DFT results

GeF2 [P212121]
functional: PET-MAD-S 1.6 (machine-learned potential)
average volume per atom: 16.7 Å3/atom
measured: volume 16.73 Å³/atom (diffraction)

dinickel boride (Ni2B) [I4/mcm]
functional: DFT (PBEsol)
average volume per atom: 8.5 Å3/atom
measured: volume 8.82 Å³/atom (diffraction)